Simulation summary

We ran CHGNet 0.3.0 (machine-learned potential) on Nb<sub>2</sub>Mo<sub>5</sub> (space group Fmmm) (+2% axial strain in the [100] direction) and found that its average volume per atom is 17 Å^3/atom.

We ran SevenNet-0 (machine-learned potential) on Sr<sub>2</sub>HfZrO<sub>6</sub> (space group I4/m) and found that its average volume per atom is 14 Å^3/atom.

We ran r2SCAN on CsPt<sub>2</sub>S<sub>3</sub> (space group R-3m) and found that its average volume per atom is 26 Å^3/atom.

We ran SevenNet-0 (machine-learned potential) on LaBrCl<sub>2</sub> (space group Pm) (-3% axial strain in the [100] direction) and found that its average volume per atom is 29 Å^3/atom.

When MoRe (space group Pm-3m) (at 16 GPa) is calculated with r2SCAN, the average volume per atom is 15 Å^3/atom.

We ran GFN1-xTB (tight binding) on Co<sub>3</sub>NiSi<sub>8</sub> (space group I4/mmm) and found that its average volume per atom is 14 Å^3/atom.

When PbZrN<sub>2</sub> (space group P3m1) (under an applied pressure of 3 GPa) is calculated with PBE+D3(BJ), the average volume per atom is 18 Å^3/atom.

When GeSn<sub>3</sub>O<sub>8</sub> (space group P2/m) is calculated with PBEsol, the average volume per atom is 11 Å^3/atom.

When GaAl2N3 (space group Cm) (+2.4% biaxial strain in the (001) plane) is calculated with PBE, the average volume per atom is 11 Å^3/atom.

When vanadium(V) oxide (V<sub>2</sub>O<sub>5</sub>) (space group Pmmn) (+2% axial strain in the [100] direction) is calculated with LDA, the average volume per atom is 12 Å^3/atom. Experimentally, unstrained V2O5 (Pmmn) has a volume of 12.80 Å³/atom (292 K, diffraction).

We ran PBEsol on HfZrW<sub>2</sub>Mo<sub>2</sub> (space group Imm2) (under biaxial strain of +2.25% in the (001) plane) and found that its average volume per atom is 18 Å^3/atom.

We ran LDA on PZO (PbZrO<sub>3</sub>) (space group P4mm) and found that its average volume per atom is 14 Å^3/atom. Experimentally, PbZrO3 (Pbam) has a volume of 14.25 Å³/atom (300 K, diffraction).

We ran PBE+U on LiFeVO<sub>4</sub> (space group Cmcm) and found that its average volume per atom is 12 Å^3/atom.

We ran PBE on SnSi<sub>2</sub>O<sub>6</sub> (space group C222) (under an applied pressure of 5 GPa) and found that its average volume per atom is 16 Å^3/atom.

We ran AM05 on B2 CoGa (space group Pm-3m) and found that its average volume per atom is 12 Å^3/atom. As measured, it has a volume of 11.98 Å³/atom (diffraction).

When SiGeO<sub>4</sub> (space group P2<sub>1</sub>) (under biaxial strain of -1.5% in the (001) plane) is calculated with PBE, the average volume per atom is 16 Å^3/atom.

When Al<sub>2</sub>TaPO<sub>8</sub> (space group P2) is calculated with r2SCAN, the average volume per atom is 9 Å^3/atom.

When YBiAlN3 (space group Imm2) (at 4 GPa) is calculated with PBE, the average volume per atom is 13 Å^3/atom.

We ran PBE on gold (Au) (space group Fm-3m) and found that its average volume per atom is 18 Å^3/atom. In the lab, Au (Fm-3m) shows a volume of 16.96 Å³/atom (diffraction).

We ran PBE on Ba<sub>2</sub>ZnOsO<sub>6</sub> (space group Fm-3m) and found that its average volume per atom is 14 Å^3/atom.

When CsAuBr2Cl (space group No. 8) is calculated with PBEsol, the average volume per atom is 32 Å^3/atom.

When BiGaO3 (space group P63/mmc) (at 3 GPa) is calculated with PBEsol, the average volume per atom is 13 Å^3/atom.

We ran rev-vdW-DF2 on BePb<sub>4</sub>SSe<sub>4</sub> (space group I4mm) and found that its average volume per atom is 27 Å^3/atom.

When InBN<sub>2</sub> (space group R3m) (under an applied pressure of 2 GPa) is calculated with PBE, the average volume per atom is 11 Å^3/atom.

When theta-tantalum mononitride is calculated with TPSS, the average volume per atom is 11 Å^3/atom. Measurements on it find a volume of 10.78 Å³/atom (diffraction).

When CsKF<sub>2</sub> (space group R-3m) (under an applied pressure of 2 GPa) is calculated with PBE, the average volume per atom is 22 Å^3/atom.

When SnSi<sub>3</sub>C<sub>4</sub> (space group P3m1) is calculated with GFN1-xTB (tight binding), the average volume per atom is 12 Å^3/atom.

When Mo5Ni (space group Cmmm) (at 7.5 GPa) is calculated with EAM (force field), the average volume per atom is 15 Å^3/atom.

We ran rVV10 on Y<sub>2</sub>Ge<sub>2</sub>Te<sub>5</sub> (space group P-3m1) (P-3m1-type order, 43% pairs of dissimilar atoms) and found that its average volume per atom is 32 Å^3/atom.

We ran PET-OMat-S (machine-learned potential) on Ba2YCu3O8 (space group P4/mmm) and found that its average volume per atom is 13 Å^3/atom.

We ran PBEsol on Ni<sub>6</sub>SiS<sub>2</sub> (space group I4mm) and found that its average volume per atom is 12 Å^3/atom.

When Sc<sub>6</sub>InN<sub>7</sub> (space group R-3m) (under biaxial strain of +4.5% in the (0001) plane) is calculated with PBEsol, the average volume per atom is 12 Å^3/atom.